Computed values

At the r2SCAN+rVV10 level, the magnesium titanium vanadium oxide MgTiVO4 [P4122] shows a net magnetization of 0.0 Bohr magnetons per atom.

According to DFT (PBE), iridium monoboride (IrB) [I41md] has an E_form of -0.2 eV per atom.

At the DFT (r2SCAN) level, Tl-2223 (Tl2Ba2Ca2Cu3O10) shows an average volume per atom of 14 A^3/atom.

At the r2SCAN+rVV10 level, the lutetium gold selenide LuAuSe2 [P21/c] shows a density ρ of 9.02 g cm⁻³, a ΔE vs. competing phases of 89 meV/atom and an atomisation energy per atom of 4.69 eV per atom.

At the r2SCAN+U level, sodium trivanadate (NaV3O8) [C2/c] shows an E_form of -2.3 eV per atom.

At the DFT (r2SCAN) level, the tantalum nickel arsenide Ta5Ni4As4 [I4/m] shows an average volume per atom of 14 A^3/atom.

According to DFT (r2SCAN), SrRh3Sn2 [P6/mmm] has an average volume per atom of 20 A^3/atom.

According to DD-RSH-CAM with spin-orbit coupling, Cs2Si2S5 [I-42m] has a calculated minimum direct energy gap less the fundamental gap with the dielectric-dependent range-separated hybrid DD-RSH-CAM of 0.00 eV.

According to r2SCAN+rVV10, TlInSb2O8 [C2] has a shear modulus of 55 GPa and a modulus of elasticity in tension of 148 GPa.

According to DFT (PBE), the magnesium nickel manganese fluoride MgNiMnF6 [Cm] has a density ρ of 3.83 g cm⁻³, a ΔE vs. competing phases of 35 meV/atom and an atomisation energy per atom of 4.41 eV per atom.

According to r2SCAN+U, the sodium vanadium fluoride NaVF3 [Cc] has an average volume per atom of 13 A^3/atom.

At the DFT (r2SCAN) level, the silver osmium oxide AgOsO3 [C2/m] shows a density ρ of 8.48 g cm⁻³, a ΔE vs. competing phases of 61 meV/atom and an atomisation energy per atom of 4.69 eV per atom.

As measured, YCuTe2 (low-temperature trigonal, P-3m1) has a band gap of 0.6 eV (ceramic). At the hybrid DFT (HSE06) level, YCuTe2 [P63mc] shows a calculated band gap of 1.2 eV.

According to PBE linear response, Monte Carlo, BaMnAsH [P4/nmm] (transition: Néel) has an AFM transition temperature T_N from linear-response Jij of 383 K.

At the hybrid DFT (HSE06) level, PbPtS3 [Pnma] shows a calculated band gap of 0.8 eV.

According to r2SCAN+rVV10, molybdenum(V) oxybromide (MoOBr3) [P42nm] has a maximum magnetic moment on an individual atom of 0.38 Bohr magnetons, a volume magnetization μ0M of 0.00 T and an energy by which FM order is favored over the best competing order of -3 meV per magnetic atom.